| Crystal | Symmetry | System | Functional | Remark | Result | experiment |
|---|---|---|---|---|---|---|
| monoclinic YCCl | C2/m | - | r2SCAN+rVV10 | - | mean atomic volume 20 Å³ per atom | - |
| monoclinic Eu2SiSe4 | P21 | - | the Hubbard-I limit (on PBEsol, with multiplets scaled to measurement) | - | valence of the f ion in the Hubbard-I limit 2 | - |
| tetragonal LaTiO2N | I4/mcm | - | r2SCAN+rVV10 | - | mean atomic volume 12 Å³ per atom | - |
| trigonal Fe2O3 | P3m1 | - | r2SCAN+U | - | formation energy per atom -1.6 eV per atom | Fe2O3 (R-3c): formation enthalpy = -824.2 kJ/mol |
| monoclinic Cs2CrMoS4 | C2 | - | r²SCAN | - | formation energy per atom -1.1 eV per atom | - |
| LuInSe2 | R-3m | - | HSE06 | - | calculated band gap 1.0 eV | - |
| orthorhombic CeRe4P2 | Cmmm | - | PBE | - | net spin moment 0.0 μB per atom | - |
| tetragonal Zn2BPN4 | I-4 | - | r2SCAN+rVV10 | - | D_calc 5.33 g/cm3; signed distance to the hull of all other phases (positive above) 77 meV atom⁻¹; atomisation energy per atom 4.78 eV per atom | - |
| trigonal RbLuW2O8 | P-3m1 | - | r2SCAN with spin-orbit coupling | - | r²SCAN band gap including spin–orbit coupling 5.04 eV | - |
| tetragonal Zr4Os3Cl2 | I4/mmm | - | PBE | - | D_calc 9.14 g/cm3; signed distance to the hull of all other phases (positive above) 128 meV atom⁻¹; atomisation energy per atom 6.68 eV per atom; density of states at the Fermi level 0.44 per eV per atom | - |
| cubic La3Cu3Sb4 | I-43d | gap: HSE06, wavelength: 589, thickness: 500 | r2SCAN+rVV10 | - | calculated Kane parameter Ep for the transition across the lowest direct bandgap 0.34 eV | - |
| triclinic FeNb2O6 | P1 | - | r2SCAN+U | - | largest site-resolved magnetic moment 3.45 μ_B; magnetisation μ0M 0.00 T; energy of the lowest non-ferromagnetic order relative to the ferromagnetic state -1 meV per magnetic atom | FeNb2O6 (Pbcn): ordered moment = 3.87 μB (for Fe, 4.2 K) |
| orthorhombic CoTeI | Pmmn | - | r2SCAN+rVV10 | the magnetic order is undecided | largest site-resolved magnetic moment 0.54 μ_B; magnetisation μ0M 0.00 T; modulus of the electron spin polarization P(EF) 0.0 %; energy of the lowest non-ferromagnetic order relative to the ferromagnetic state -3 meV per magnetic atom | - |
| monoclinic RbSn2IrS6 | C2/m | - | PBE | - | mean atomic volume 29 Å³ per atom | - |
| rhombohedral BiGaO3 | R-3 | - | r²SCAN | - | formation energy per atom -1.6 eV per atom | - |
| tetragonal CsCdCl3 | P4/mmm | - | r²SCAN | - | high-frequency dielectric constant 3.16 | - |